Simulation summary

B3LYP predicts that Tl6SI4 [P4/mnc] (remark: it relaxed far from the starting structure) has a theoretical band gap of 3.07 eV. When Tl6SI4 (P4/mnc) is measured, the band gap is 2.04 eV (direct).
vdW-DF2 gives Ba2B10O17 [P-1] a theoretical band gap of 5.52 eV.
G0W0 from r2SCAN, plus r2SCAN's shift by spin-orbit coupling predicts that PbFCl-type bismuth oxybromide (cell and ions relaxed in r2SCAN+rVV10) has a theoretical band gap of 3.19 eV. Experiment gives BiOBr (P4/nmm) a band gap of 2.75 eV.
G0W0 from PBE gives Zn3P2S8 [P-4n2] (at the r²SCAN equilibrium geometry) a theoretical band gap of 3.90 eV. As measured, Zn3P2S8 (P-4n2) has a band gap of 3.12 eV (optical).
r2SCANh gives Fe2Mo3O8 [P63mc] (on the r2SCAN+U structure) a theoretical band gap of 1.29 eV. In experiments on Fe2Mo3O8 (P63mc), the optical gap is 1.0 eV (taken as a direct gap, at room temperature, from a Tauc plot of absorption, on a single crystal).
r2SCANh gives KPb2Cl5 [P21/c] (on the r2SCAN+rVV10 structure) (remark: it relaxed far from the starting structure) a theoretical band gap of 4.67 eV. As measured, KPb2Cl5 (P21/c) has a band gap of 4.79 eV (monoclinic).
r2SCANh gives half-Heusler CdLiP [F-43m] (at the r²SCAN equilibrium geometry) a theoretical band gap of 1.56 eV. Measurements on it find a band gap of 1.3 eV (half-Heusler).
r2SCANh predicts that Bi7O5F11 [C2] (at the r²SCAN equilibrium geometry) has a theoretical band gap of 5.26 eV. When it is measured, the band gap is 4.05 eV (UV-vis diffuse reflectance).
SCAN gives InSb2Se4Br [C2/m] a theoretical band gap of 1.15 eV. Experimentally, InSb2Se4Br (C2/m) has a band gap of 1.35 eV (UV-vis diffuse reflectance).
G0W0 from PBE predicts that CdSb-type zinc monoantimonide (at the r²SCAN equilibrium geometry) has a theoretical band gap of 0.43 eV. In the lab, it shows a band gap of 0.56 eV (298 K, from conductivity slope or optical absorption edge, not stated which).
PBEsol with its own U and V predicts that pyrochlore yttrium dititanate (at the r²SCAN equilibrium geometry) has a theoretical band gap of 4.13 eV.
PBE0 gives CsCl-type cesium auride a theoretical band gap of 1.84 eV. When CsAu (Pm-3m) is measured, the optical gap is 2.6 eV (optical absorption).
revPBE+D3 gives reedmergnerite (NaSi3BO8) a theoretical band gap of 5.47 eV.
G0W0 from r2SCAN gives ZnNa2Ge2S6 [Cc] (at the r²SCAN equilibrium geometry) a theoretical band gap of 4.20 eV. Experimentally, it has a band gap of 3.25 eV.
r2SCAN+D3 predicts that InLa4SbS9 [P4_12_12] has a theoretical band gap of 2.62 eV. In the lab, it shows an optical gap of 2.07 eV.
CAM-B3LYP predicts that Tl2BiP2S7 [C2/c] (on the r2SCAN+rVV10 structure) has a theoretical band gap of 5.39 eV.
DD-r2SCANH with spin-orbit coupling predicts that InHg7S6Cl5 [P-1] (cell and ions relaxed in r2SCAN+rVV10) has a theoretical band gap of 3.01 eV. Experiment gives InHg7S6Cl5 (triclinic) a band gap of 2.54 eV.
r2SCANh predicts that La2S3 [Pnma] has a theoretical band gap of 1.86 eV. As measured, La2S3 (phase not stated) has a band gap of 3.0 eV.
BLYP predicts that tin selenohypodiphosphate (Sn2P2Se6) [P2_1/c] (remark: it relaxed far from the starting structure) has a theoretical band gap of 1.55 eV. In experiments on it, the band gap is 1.73 eV (single crystal).
HSE06+D3 gives nickel orthovanadate (Ni3V2O8) [Cmce] (remark: D3 may have made this false) a theoretical band gap of 3.99 eV. In the lab, Ni3V2O8 (Cmce) shows a band gap of 2.35 eV (Kagome staircase, commensurate antiferromagnetic state, single crystal, 1.6 K, optical absorption).
B3LYP predicts that alpha-sodium thiophosphate has a theoretical band gap of 3.80 eV. Experimentally, it has a band gap of 4.05 eV (powder, UV-vis diffuse reflectance).
HSE06, corrected for spin-orbit coupling predicts that 1:2 ordered perovskite barium magnesium tantalate has a theoretical band gap of 4.86 eV.
HSE06 gives Dy2Ba3P4S16 [Pbcn] (at the r²SCAN equilibrium geometry) (remark: 4f levels left out) a theoretical band gap of 3.39 eV.
an optimally tuned hybrid with spin-orbit coupling gives lanthanum oxybromide (LaOBr) [P4/nmm] (at the r²SCAN equilibrium geometry) a theoretical band gap of 6.47 eV. When it is measured, the band gap is 5.35 eV (powder, diffuse reflectance).